[r2SCAN meta-GGA] PtSeTe(11-20) surface (space group P3m1), 3.9 Å thick film: electron affinity = 4.00 eV
[RPBE] GeS2-II(110) surface, 9.8 Å thick film: electron affinity = 4.50 eV
[DFT (PBEsol)] ScInN2(010) surface (space group C2/m), 6.5 Å thick film: electron affinity = 4.07 eV
[PBE+D3(BJ)] In2AsSb (space group P3m1), (11-20) surface, 8.9 Å film: electron affinity = 3.91 eV
[DFT (PBE)] Na3As-type Li3P(11-20) surface, 8.5 Å thick film: electron affinity = 3.00 eV
[HSE06@PBE] GaAlN2(100) surface (space group Pmn2_1), 4.8 Å thick film: electron affinity = 3.56 eV
[PBE+D3] AlN, sheet: electron affinity = 1.91 eV
[HSE06@PBE] wurtzite AlP(10-10) surface (space group P6_3mc), 13.3 Å thick film: electron affinity = 3.65 eV
[r2SCAN meta-GGA] scheelite-type NaO4I (space group I41/a), (001) surface, 11.4 Å film: electron affinity = 5.86 eV
[DFT (PBEsol)] hexagonal ZnTe(10-10) surface (space group P6_3mc), 3.7 Å thick film: electron affinity = 3.18 eV [lab value: ZnTe (F-43m): electron affinity = 3.5 eV (300 K)]
[DFT (PBE)] InGa4As3Sb2(010) surface (space group Imm2), 4.3 Å thick film: electron affinity = 4.06 eV
[DFT (PBEsol)] Bi4Sb2Te7S2, two-dimensional crystal: electron affinity = 4.60 eV
[DFT (PBE)] In2CS (space group R3m), (11-20) surface, 5.8 Å film: electron affinity = 4.36 eV
[DFT-LDA] Ge3Si(10-10) surface (space group P6_3mc), 7.0 Å layer with hydrogen surface passivation: electron affinity = 3.77 eV
[vdW-DF-cx] WSSe (space group P-3m1), two-dimensional crystal, 1 monolayer (remark: doubtful): electron affinity = 3.39 eV
[r2SCAN meta-GGA] rock salt SnSe(001) surface (space group Fm-3m), 9.0 Å thick film: electron affinity = 3.74 eV [lab value: SnSe (orthorhombic (GeS-type, Pnma)): electron affinity = 4.03 eV ((100) face, photoemission plus optical absorption)]
[HSE06 hybrid DFT] Cu4OSe (space group P-43m), (110) surface, 6.6 Å film: electron affinity = 4.16 eV
[optB88-vdW] Sc4AlInN6(010) surface (space group Pmmn), 9.4 Å thick film: electron affinity = 2.67 eV
[DFT-LDA] 9R-ZnS(11-20) surface (space group R3m), 3.8 Å thick film: electron affinity = 3.08 eV [lab value: ZnS (phase not stated): electron affinity = 3.9 eV (300 K)]
[DFT-LDA] ZnBi (space group Pbca), (001) surface, 8.2 Å film: electron affinity = 4.24 eV
[r2SCAN meta-GGA] Al4P3Sb(11-20) surface (space group R3m), 9.9 Å thick film: electron affinity = 4.61 eV
[DFT (PBEsol)] orthorhombic SrZrO3(100) surface (space group Pnma), 5.8 Å thick film: electron affinity = 1.72 eV
[PBE+D3(BJ)] In2SeS (space group Cm), sheet, 2 layers (remark: doubtful): electron affinity = 4.67 eV
[DFT (PBE)] ThCr2Si2-type BaZn2As2(101) surface, 11.7 Å thick film: electron affinity = 3.71 eV